First-principles data

compound  symmetry  system  theory  remark  result  experimental value
Sc₃TaCo₄ intermetallic  P4/mmm, #123  (001) surface plane  r2SCAN meta-GGA  -  surface energy 1.97 J/m2  -
SrSb (strontium antimonide)  P6̄2m, #189  temperature: 300, mass of: Sb, mass: 67.7  Boltzmann equation in r2SCAN, with Sb's mass set to 67.7  without scattering by electrons  lattice thermal conductivity along b at 300 K by the Boltzmann equation in r2SCAN, with one element's mass changed 3.14 W/(m K); lattice thermal conductivity along c at 300 K by the Boltzmann equation in r2SCAN, with one element's mass changed 3.72 W/(m K)  -
Ga₃PSe₃  Pmn2₁, #31  -  r2SCAN with the gap of HSE06, with independent particles  -  film's extinction coefficient k at 193 nm 2.44; film's refractive index n at 193 nm 2.14  -
Mg₈ZnN₆ (magnesium zinc nitride)  P6₃/mcm, #193  -  r2SCAN meta-GGA  -  lattice thermal conductivity in its best direction at 300 K by the Boltzmann equation in r2SCAN 8.42 W/(m K)  -
terbium chromate(V)  I4₁/amd, #141  -  HSE06 hybrid DFT  4f moments left out; the magnetic order is undecided  largest atomic moment 0.77 μB; magnetisation 0.15 T; lead of parallel spins over the best other order 1 meV per magnetic atom  TbCrO4 (I41/a): ordered moment 8.97 μB (for Tb, 2 K, neutron powder diffraction)
tricalcium aluminate  R3̄m, #166  -  r2SCAN+rVV10  -  calculated Kane energy of the transition across the least direct gap 0.00 eV  -
Bi6NpO12  R-3  temperature: 300, grain: 50  Boltzmann equation in PET-OMat, on a structure that the potential relaxed and DFT didn't  without scattering by spins  lattice thermal conductivity along b at 300 K by the Boltzmann equation in a learned potential 1.21 W/(m K); lattice thermal conductivity along c at 300 K by the Boltzmann equation in a learned potential 1.66 W/(m K); mean lattice thermal conductivity in grains of 50 nm at 300 K by the Boltzmann equation in a learned potential 1.15 W/(m K)  -
CaZnSe₂ (calcium zinc selenide)  Pmn2₁, #31  -  r2SCAN+rVV10  -  magnetic moment 0.00 μB/atom  -
V₃MoO₆ (vanadium molybdenum oxide)  R3, #146  -  r2SCAN meta-GGA  -  density 5.57 g/cm³; energy above competing phases 35 meV/atom; cohesive energy 6.10 eV/atom  -
Nb₂AlC MAX phase  -  -  r2SCAN meta-GGA  -  phonon-limited resistivity at 300 K along the best direction in r2SCAN 11.88 μΩ cm  -
Ta3V2B6  Cmmm  -  r2SCAN meta-GGA  -  magnetic moment 0.00 μB/atom  -
LaIrGeSi₂  I4mm, #107  -  r2SCAN meta-GGA  -  bulk modulus 123 GPa  -
silver ditungstate(010)  P1̄, #2  -  r2SCAN meta-GGA  -  ionization potential 7.67 eV  -
SrS  Pm-3m  -  PBE0  -  volume 24.2 Å³/atom  SrS (Fm-3m): volume 27.27 Å³/atom (diffraction)
Ac3Cu2Si4  C2/m  -  r2SCAN meta-GGA  -  volume 23.4 Å³/atom  -
Cu4Zn3Ga  P4/mmm  (312) surface  r2SCAN meta-GGA  -  surface energy 1.31 J/m2  -